DFT results

Sn2GeSi in P-4m2; GGA-PBEsol (remark: doubtful); shear modulus (Hill average): 29.99 GPa; Young's modulus (Hill average): 76.60 GPa; elastic constant C11: 102.5 GPa; elastic constant C12: 26.03 GPa; elastic constant C13: 43.21 GPa; elastic constant C33: 86.13 GPa
half-Heusler LuNiSb in F-43m; PET-OMat-S (machine-learned potential); shear modulus (Hill average): 67.90 GPa; Young's modulus (Hill average): 166.3 GPa; elastic constant C11: 203.3 GPa; elastic constant C12: 49.43 GPa; elastic constant C44: 62.47 GPa; Poisson's ratio (Hill average): 0.225
CGe<sub>4</sub> in #119; GFN1-xTB (tight binding); shear modulus (Hill average): 43.44 GPa; Young's modulus (Hill average): 112.5 GPa; elastic constant C11: 161.5 GPa; elastic constant C12: 51.36 GPa; elastic constant C13: 64.85 GPa; elastic constant C33: 136.2 GPa
Na<sub>2</sub>O<sub>2</sub>Sn in #19; GGA-PBEsol; shear modulus (Hill average): 23.46 GPa; Young's modulus (Hill average): 56.97 GPa; Poisson's ratio (Hill average): 0.214; longitudinal speed of sound in a polycrystal: 4.019 km/s; transverse speed of sound in a polycrystal: 2.423 km/s
Sc3GaN in Pm-3m; MACE-MPA-0 (machine-learned potential); shear modulus (Hill average): 89.53 GPa; Young's modulus (Hill average): 213.2 GPa; elastic constant C11: 214.2 GPa; elastic constant C12: 65.11 GPa; elastic constant C44: 101.2 GPa; Poisson's ratio (Hill average): 0.191
InP; PET-OMAD-S (machine-learned potential); shear modulus (Hill average): 31.61 GPa; Young's modulus (Hill average): 81.32 GPa; elastic constant C11: 90.39 GPa; elastic constant C12: 49.94 GPa; elastic constant C44: 42.64 GPa [experiment: shear modulus 34 GPa, Young's modulus 92 GPa (zincblende, single crystal, 300 K, any direction within (111) plane, derived from measured elastic constants, ultrasound velocity), C11 102 GPa (cubic, single crystal, 298 K), C12 58 GPa (cubic, single crystal, 298 K), C44 46 GPa (single crystal, 298 K)]
Ca3Ag3P2As in P-6; PET-OMat-S (machine-learned potential); shear modulus (Hill average): 38.14 GPa; Young's modulus (Hill average): 95.37 GPa; elastic constant C11: 113.7 GPa; elastic constant C12: 39.59 GPa; elastic constant C13: 38.39 GPa; elastic constant C33: 112.6 GPa
Ir<sub>2</sub>MgScY<sub>4</sub> in #166; PET-OMat-S (machine-learned potential); shear modulus (Hill average): 23.05 GPa; Young's modulus (Hill average): 62.84 GPa; elastic constant C11: 109.8 GPa; elastic constant C12: 64.23 GPa; elastic constant C13: 59.21 GPa; elastic constant C33: 103.8 GPa
In<sub>3</sub>N<sub>7</sub>Sc<sub>4</sub> in #160; PET-OMAD-S (machine-learned potential); shear modulus (Hill average): 115.4 GPa; Young's modulus (Hill average): 287.6 GPa; energy relative to the R-3m order with 14% unlike pairs: 8.283 meV/atom; Poisson's ratio (Hill average): 0.246; longitudinal speed of sound in a polycrystal: 7.381 km/s; transverse speed of sound in a polycrystal: 4.285 km/s
Ga<sub>3</sub>In<sub>2</sub>N<sub>5</sub> in #160; PET-OMat-S+D3(BJ) (machine-learned potential); shear modulus (Hill average): 78.96 GPa; Young's modulus (Hill average): 201.1 GPa; elastic constant C11: 265.2 GPa; elastic constant C12: 88.08 GPa; elastic constant C13: 76.40 GPa; elastic constant C33: 324.0 GPa
ScInN2 in R-3m; PET-MAD-S 1.6 (machine-learned potential); shear modulus (Hill average): 114.2 GPa; Young's modulus (Hill average): 286.4 GPa; elastic constant C11: 384.3 GPa; elastic constant C12: 109.4 GPa; elastic constant C13: 95.04 GPa; elastic constant C33: 374.3 GPa
Al<sub>2</sub>BiO<sub>6</sub>Ti in #146; PET-OMat-S (machine-learned potential); shear modulus (Hill average): 77.66 GPa; Young's modulus (Hill average): 200.8 GPa; elastic constant C11: 312.6 GPa; elastic constant C12: 146.5 GPa; elastic constant C13: 82.43 GPa; elastic constant C33: 237.7 GPa
Li3As in P63/mmc; GGA-PBEsol; shear modulus (Hill average): 31.62 GPa; Young's modulus (Hill average): 73.26 GPa; elastic constant C11: 91.11 GPa; elastic constant C12: 18.34 GPa; elastic constant C13: 2.16 GPa
Na<sub>2</sub>NbO<sub>6</sub>Ta in #123; r²SCAN; shear modulus (Hill average): 116.9 GPa; Young's modulus (Hill average): 294.9 GPa; elastic constant C11: 463.3 GPa; elastic constant C12: 77.72 GPa; elastic constant C13: 77.67 GPa
LiPb in #123; PET-MAD-S 1.6 (machine-learned potential); shear modulus (Hill average): 10.30 GPa; Young's modulus (Hill average): 28.18 GPa; elastic constant C11: 47.18 GPa; elastic constant C12: 29.65 GPa; elastic constant C13: 29.61 GPa; elastic constant C33: 47.62 GPa
Hf<sub>2</sub>NbO<sub>8</sub>Zr in #65; MACE-MPA-0 (machine-learned potential); shear modulus (Hill average): 84.36 GPa; Young's modulus (Hill average): 222.4 GPa; Poisson's ratio (Hill average): 0.318; longitudinal speed of sound in a polycrystal: 6.612 km/s; transverse speed of sound in a polycrystal: 3.415 km/s; elastic Debye temperature: 486.6 K
BaHf<sub>2</sub>O<sub>6</sub>Sr in #225; MACE-MPA-0 (machine-learned potential); shear modulus (Hill average): 98.65 GPa; Young's modulus (Hill average): 246.1 GPa; elastic constant C11: 316.9 GPa; elastic constant C12: 84.76 GPa; elastic constant C44: 88.49 GPa; Poisson's ratio (Hill average): 0.247
FeGe<sub>2</sub>La<sub>2</sub>Mo in #115; SevenNet-0 (machine-learned potential) (remark: doubtful: it relaxed to a cell whose proportions differ from the given one's by over 8%); shear modulus (Hill average): 16.92 GPa; Young's modulus (Hill average): 46.46 GPa; elastic constant C11: 91.91 GPa; elastic constant C12: 63.84 GPa; elastic constant C13: 52.09 GPa; elastic constant C33: 59.45 GPa
VGa2 in P6422; MACE-MPA-0 (machine-learned potential) (remark: doubtful: the cell is unstable against strain in DFT); shear modulus (Hill average): 43.33 GPa; Young's modulus (Hill average): 116.3 GPa; elastic constant C11: 199.7 GPa; elastic constant C12: 91.04 GPa; elastic constant C13: 69.15 GPa; elastic constant C33: 252.7 GPa
KHfPBr2 in P-6m2; r²SCAN; shear modulus (Hill average): 9.42 GPa; Young's modulus (Hill average): 26.31 GPa; elastic constant C11: 62.35 GPa; elastic constant C12: 59.10 GPa; elastic constant C13: 17.18 GPa
Hf<sub>2</sub>NbO<sub>6</sub> in #164; MACE-MPA-0 (machine-learned potential); shear modulus (Hill average): 101.2 GPa; Young's modulus (Hill average): 270.0 GPa; elastic constant C11: 414.0 GPa; elastic constant C12: 180.4 GPa; elastic constant C13: 234.0 GPa; elastic constant C33: 324.8 GPa
AlGaN<sub>4</sub>Sc<sub>2</sub> in #44; PET-MAD-S 1.6 (machine-learned potential); shear modulus (Hill average): 156.6 GPa; Young's modulus (Hill average): 375.6 GPa; highest zone-centre vibration of the computed cell: 773.4 cm⁻¹; energy relative to the P4/mmm order: -23.51 meV/atom; Poisson's ratio (Hill average): 0.199; longitudinal speed of sound in a polycrystal: 9.190 km/s
Al<sub>2</sub>AsP in #166; GFN1-xTB (tight binding); shear modulus (Hill average): 38.04 GPa; Young's modulus (Hill average): 99.81 GPa; elastic constant C11: 140.0 GPa; elastic constant C12: 61.05 GPa; elastic constant C13: 68.63 GPa; elastic constant C33: 120.3 GPa
O<sub>2</sub>Ti in #154; rigid-ion Morse (force field); shear modulus (Hill average): 17.84 GPa; Young's modulus (Hill average): 50.03 GPa; elastic constant C11: 115.4 GPa; elastic constant C12: 60.32 GPa; elastic constant C13: 76.15 GPa; elastic constant C33: 115.8 GPa [experiment: O2Ti (P42/mnm): shear modulus 111.6 GPa (Hill average of measured elastic constants); O2Ti (phase not stated): Young's modulus 282 GPa]
Al<sub>2</sub>GaInO<sub>6</sub> in #146; MACE-MPA-0 (machine-learned potential); shear modulus (Hill average): 94.74 GPa; Young's modulus (Hill average): 244.7 GPa; elastic constant C11: 355.3 GPa; elastic constant C12: 155.9 GPa; elastic constant C13: 108.5 GPa; elastic constant C33: 312.8 GPa
cubic BiLi<sub>3</sub>; LDA; shear modulus (Hill average): 27.04 GPa; Young's modulus (Hill average): 63.94 GPa; elastic constant C11: 48.28 GPa; elastic constant C12: 26.15 GPa; elastic constant C44: 48.44 GPa
GeO2 in C2/m; GGA-PBE; shear modulus (Hill average): 60.51 GPa; Young's modulus (Hill average): 161.9 GPa [experiment: GeO2 (amorphous, vitreous): Young's modulus 45 GPa (77 K); GeO2 (rutile, P42/mnm): shear modulus 150.9 GPa (293 K, Hill average of single-crystal elastic constants, ultrasonic pulse)]
In8P3As5 in R3m; PET-MAD-S 1.6+D3(BJ) (machine-learned potential); shear modulus (Hill average): 25.79 GPa; Young's modulus (Hill average): 67.83 GPa; elastic constant C11: 101.5 GPa; elastic constant C12: 44.10 GPa; elastic constant C13: 37.07 GPa; elastic constant C33: 111.1 GPa
Hg<sub>4</sub>SSe<sub>3</sub> in #156; GGA-PBEsol; shear modulus (Hill average): 13.98 GPa; Young's modulus (Hill average): 38.52 GPa; elastic constant C11: 72.36 GPa; elastic constant C12: 46.47 GPa; elastic constant C13: 38.25 GPa; elastic constant C33: 83.97 GPa
In<sub>2</sub>S<sub>4</sub>Zn in #82; SevenNet-l3i5 (machine-learned potential); shear modulus (Hill average): 16.75 GPa; Young's modulus (Hill average): 43.05 GPa; elastic constant C11: 44.83 GPa; elastic constant C12: 28.51 GPa; elastic constant C13: 26.03 GPa; elastic constant C33: 49.36 GPa
HfO<sub>4</sub>V in #166; PET-OMat-S (machine-learned potential); shear modulus (Hill average): 111.2 GPa; Young's modulus (Hill average): 290.4 GPa; elastic constant C11: 397.6 GPa; elastic constant C12: 157.1 GPa; elastic constant C13: 203.3 GPa; elastic constant C33: 330.3 GPa
La2FeAlO6 in R-3; MACE-MPA-0 (machine-learned potential); shear modulus (Hill average): 81.06 GPa; Young's modulus (Hill average): 208.9 GPa; elastic constant C11: 283.0 GPa; elastic constant C12: 123.0 GPa; elastic constant C13: 93.87 GPa; elastic constant C33: 293.5 GPa